First-principles data

crystal  space group  case  functional  remark  result  experiment
YB2C(010) surface  Pbam, #55  10.2 Å thin film  optB86b-vdW  doubtful: it includes the strain energy of another functional's geometry  surface energy σ 3.0 J/m²  -
HfZrV2S8  C2/m  -  HSE06+D3(BJ)  doubtful: the cells may differ in a second way, such as a distortion that only some of them made, so their differences needn't come from the stated change  calculated band gap E_g 0.3 eV  -
VMo4(010) surface  C2/m, #12  8.7 Å thin film  DFT (PBEsol)  -  density of states N(E) averaged over approximately E_F ± 0.2 eV 0.863 states/eV per atom  -
YSc2Zn  P4mm  -  BEEF-vdW  -  density of states N(E) averaged over approximately E_F ± 0.4 eV 1.415 states/eV per atom  -
Mg4Sc3Ag(110) surface  P4/mmm, #123  12.3 Å thin film  SOGGA  -  electron work function 3.8 eV  -
Yb2InGe2  P4/mbm  Al substituting for In, 1 in 6  DFT (PBEsol)  doubtful: two programs disagree under PBEsol  substitution energy 0.0 eV  -
beta-V2O5  -  -  B3LYP  -  calculated widest DOS gap near the Fermi level E_F 3.185 eV; calculated HOMO-LUMO gap 3.185 eV  V2O5 (Pmmn): band gap 2.1 eV
YNi4ZnSn2  R-3m  (11-20) surface, 4.2 Å film  GAM  doubtful: it includes the strain energy of another functional's geometry  surface energy σ 1.2 J/m²  -
WReSe3S  -  nanosheet  r2SCAN meta-GGA  -  density of states N(E) averaged over approximately E_F ± 0.4 eV 0.401 states/eV per atom  -
Sn2GeSi9  Pmm2, #25  neutral antisite silicon on the germanium sublattice, supercell size: 48 atoms, reference: pure elements  MS-PBEl  doubtful: it includes the strain energy of another functional's geometry  defect formation enthalpy ΔH_f 0.0 eV  -
GaAl6P2As5  R3m, #160  neutral arsenic-site vacancy (site 1 of 5), supercell size: 42 atoms, reference: pure elements  HSE06 hybrid DFT  doubtful: it includes the strain energy of another functional's geometry  defect formation enthalpy ΔH_f 4.0 eV  -
BaCu2Al(010) surface  Pmmn, #59  10.4 Å thin film  vdW-DF2  -  surface energy σ 0.8 J/m²  -
PtCu4(001) surface  I4/m, #87  3.7 Å thin film  r2SCAN+SOC  -  calculated band gap E_g 0.0 eV  -
InGaAs2(100) surface  P-4m2, #115  14.5 Å thin film  r2SCAN meta-GGA  -  CBM depth below vacuum 4.1 eV  -
Rb2NaRuF6  Fm-3m, #225  neutral fluorine self-interstitial, 30-atom simulation cell  HISS  -  net spin magnetic moment per cell 2 μ_B; maximum spin magnetic moment on a single atom 0.742 μ_B  -
Sc2RuSn  P4/mmm  (110) surface, 4.5 Å film  HSE03  -  calculated band gap E_g 0.0 eV  -
GeAs2  C2/m  -  RPA@r2SCAN  doubtful: it includes the strain energy of another functional's geometry  ΔH_mix from the R-3m end members Ge and As -40.82 meV per atom  -
Sr4In3AuN4  I4mm, #107  -  SevenNet-0 (machine-learned potential)  -  polycrystalline shear modulus in the Voigt-Reuss-Hill approximation 25.39 GPa; polycrystalline Young's modulus (Hill) 66.52 GPa; Γ-point frequency of the computational cell's topmost phonon branch 479.8 1/cm; mixing energy relative to SrInN and SrAuN in the P4/nmm structure -46.53 meV per atom; Voigt-Reuss-Hill Poisson ratio ν_VRH 0.310; polycrystalline longitudinal sound velocity 3.794 km/s  -
Te3Se4  C2/m  -  rVV10  -  density of states N(E) averaged over approximately E_F ± 0.4 eV 0.271 states/eV per atom  -
SrAg2Al5  Immm, #71  -  r2SCAN meta-GGA  -  density of states N(E) averaged over approximately E_F ± 0.4 eV 0.275 states/eV per atom  -
TiCoAl(10-10) surface  P-62m, #189  19.9 Å thin film  DFT (PBEsol)  -  total magnetic moment per atom 0.0 Bohr magnetons per atom  -
IrNi4  -  film, in (100) orientation,, ~8 Å slab cut parallel to the {310} planes of the cubic parent structure  HSE06 hybrid DFT  doubtful  electron work function 4.5 eV  -
Mg2IrAl3(10-10) surface  P63/mmc, #194  9.1 Å thin film  DFT (PBEsol)  -  electron work function 3.9 eV  -
MgNiSn2  Cmmm, #65  cobalt atom occupying a nickel lattice site, substitution level 1/9  r2SCAN meta-GGA  -  substitution energy 0.6 eV  -
InGa3N4  Pmm2, #25  -  r2SCAN meta-GGA  -  calculated widest DOS gap near the Fermi level E_F 1.257 eV; calculated HOMO-LUMO gap 1.257 eV  In0.25Ga0.75N (alloy, wurtzite, P63mc): band gap 2.71 eV (film, spectroscopic ellipsometry)
Pd4Te5S3  P3m1, #156  neutral antisite tellurium on the sulfur sublattice (site 3 of 3), 36-atom simulation cell  HSE06 hybrid DFT  -  density of states N(E) averaged over approximately E_F ± 0.4 eV 0.363 states/eV per atom  -
InAl4BAs6  P3m1  Zn substituting for In, 1 in 4  TM  doubtful: the moment doesn't fit the electron count, so bands are partly filled on this k-mesh  net spin magnetic moment per cell 0.556 μ_B; maximum spin magnetic moment on a single atom 0.056 μ_B  -
Ru5Rh2Al7  P2/m, #10  copper atom occupying a ruthenium lattice site (site 2 of 3), substitution level 1/10  DFT (PBEsol)  -  substitution energy 0.2 eV  -
Pb2CdSeTe2(110) surface  C2/m, #12  8.3 Å thin film  WC  doubtful: it includes the strain energy of another functional's geometry  surface energy σ 0.3 J/m²  -
Sc2Se3(010) surface  P21/m, #11  5.7 Å thin film  r2SCAN meta-GGA  -  CBM depth below vacuum 4.2 eV  -
Ti3VPdSi3  Pm  neutral V-on-Pd antisite, 32-atom cell, from the pure elements  DFT (PBEsol)  -  defect formation enthalpy ΔH_f 0.5 eV  -
SrTe(10-10) surface  P63/mmc, #194  11.9 Å thin film  r2SCAN meta-GGA  -  CBM depth below vacuum 3.1 eV  SrTe (Fm-3m): electron affinity 2.4 eV (temperature dependence of conductivity and thermionic emission)